First-principles data

MgHfO3 [No. 148] by r²SCAN -> volume 11.5 Å3/atom
Ac3Bi2Te [No. 71] by r2SCAN+rVV10 -> volume 39.4 Å3/atom
Na6OTe2 [No. 225] by r²SCAN -> volume 24.8 Å3/atom
CuInTeS [No. 24] by r²SCAN -> volume 25.5 Å3/atom
Ti [No. 225] by r²SCAN -> volume 17.6 Å3/atom [experiment: Ti (P63/mmc): volume 17.66 Å³/atom (diffraction)]
Cs2Li2TiO4 [No. 2] by r²SCAN -> volume 17.1 Å3/atom
Mo2S3 [No. 11] by GGA-PBEsol -> volume 15.9 Å3/atom [experiment: volume 16.48 Å³/atom (diffraction)]
Li3Cu2W4O16 [No. 1] by r2SCAN+U -> volume 11.0 Å3/atom
α-quartz SiO2 [No. 154] by r2SCAN+rVV10 -> volume 12.3 Å3/atom [experiment: volume 12.56 Å³/atom (298 K, diffraction)]
HgIn4P4S [No. 8] by r2SCAN+rVV10 -> volume 25.5 Å3/atom
TiSnO4 [P-421m] by r²SCAN -> volume 11.3 Å3/atom
Cu2SiS3 [No. 36] by r²SCAN -> volume 17.4 Å3/atom
Li3Ni2Al3 [No. 189] by r²SCAN -> volume 13.7 Å3/atom
Ba3ScTe5 [No. 193] by r2SCAN+rVV10 -> volume 34.3 Å3/atom
CrGeS3 [No. 148] by r2SCAN+rVV10 -> volume 19.4 Å3/atom
LiSc5In3 [No. 193] by r²SCAN -> volume 22.6 Å3/atom
corundum-type In2O3 by HSE -> volume 12.7 Å3/atom [experiment: volume 12.61 Å³/atom (diffraction)]
Mg3Ga2Se6 [No. 5] by r²SCAN -> volume 25.9 Å3/atom
Pd4Pt4Sn [No. 139] by r2SCAN+rVV10 -> volume 15.3 Å3/atom
ScNi3Si2 [Pmmn] by r²SCAN -> volume 13.0 Å3/atom
Cu6SnWSe8 [No. 216] by r²SCAN -> volume 22.5 Å3/atom
CdInSbSe [R3m] by r2SCAN+rVV10 -> volume 31.7 Å3/atom
La3YO6 [No. 148] by HSE -> volume 17.4 Å3/atom
CuHg2InS4 [No. 82] by r²SCAN -> volume 23.5 Å3/atom
DyRhSi [Pnma] by r²SCAN -> volume 17.9 Å3/atom
In2Se2S [No. 169] by r²SCAN -> volume 28.8 Å3/atom
La2Co2Ge2N [No. 12] by r²SCAN -> volume 18.2 Å3/atom
HfZnAl [No. 74] by r²SCAN -> volume 16.5 Å3/atom
KFeO2 [I-42d] by r²SCAN -> volume 15.6 Å3/atom [experiment: KFeO2 (Pbca): volume 15.55 Å³/atom (diffraction)]
BaCdF4 [C2/c] by r2SCAN+rVV10 -> volume 17.2 Å3/atom
Ta3AlC [No. 63] by r2SCAN+rVV10 -> volume 14.7 Å3/atom
Bi3Te4 [No. 166] by vdW-DF-cx -> volume 33.6 Å3/atom